First-principles data

## rhombohedral LaN3W, temperature: 300, grain: 50
Boltzmann equation in r2SCAN results
mean κ_lat at T = 300 K obtained by solving the phonon Boltzmann equation with r2SCAN force constants: 7.53 W/m·K
κ_L (r2SCAN, T = 300 K, grain size 50 nm): 5.1 W/m·K

## F2O2Sr2 [C2/m, No. 12]
r2SCAN meta-GGA results
calculated density: 4.52 g cm⁻³
atomisation energy per atom: 4.98 eV per atom

## stannite CdCu2GeSe4 [I-42m, No. 121]
HSE06 hybrid DFT results
total magnetic moment per atom: 0.00 Bohr magnetons per atom

## K3Cu3P2 [R-3m]
r2SCAN+rVV10 results
calculated density: 3.40 g cm⁻³
E_hull (compound itself excluded from the hull): -40 meV atom⁻¹
atomisation energy per atom: 3.18 eV per atom

## BaO6TeZr [P312, No. 149], temperature: 300
Boltzmann equation in PET-OMAD (on a structure that the potential relaxed and DFT didn't) results
phonon MFP at 50% of cumulative κ_L at 300 K from the Boltzmann transport equation with an MLIP: 15.0 nm

## HgNbO3 [I4_1/amd, No. 141]
r2SCAN+rVV10 results
total magnetic moment per atom: 0.00 Bohr magnetons per atom

## Ho2S2Se [Immm, No. 71]
AMSET in r2SCAN with spin-orbit coupling results
AMSET-calculated hole mobility μ_h at 300 K: 24 cm²/(V s)
AMSET-calculated p-type power factor maximized over carrier concentration at 300 K: 18.0 μW/(cm K²)
p-type Seebeck coefficient S (10¹⁹ cm⁻³, 300 K, AMSET): 326 μV K⁻¹

## NdSbTe [P4/nmm]
r2SCAN+rVV10 results
remark: 4f moments left out
total magnetic moment per atom: 0.00 Bohr magnetons per atom

## NOPTh2 [P3m1, No. 156]
HSE06 hybrid DFT results
total magnetic moment per atom: 0.00 Bohr magnetons per atom

## Hf2S6Zr [P-31m, No. 162]
r2SCAN meta-GGA results
formation enthalpy: -1.80 eV per atom

## MgN2Ti [P-6m2, No. 187]
r2SCAN+rVV10 results
total magnetic moment per atom: 0.00 Bohr magnetons per atom

## CsCu2Cl3 [Cmcm]
HSE06 hybrid DFT results
theoretical smallest direct gap: 3.44 eV
experiment: CsCu2Cl3 (Cmcm): optical gap 4.33 eV (film, 90 K, optical absorption)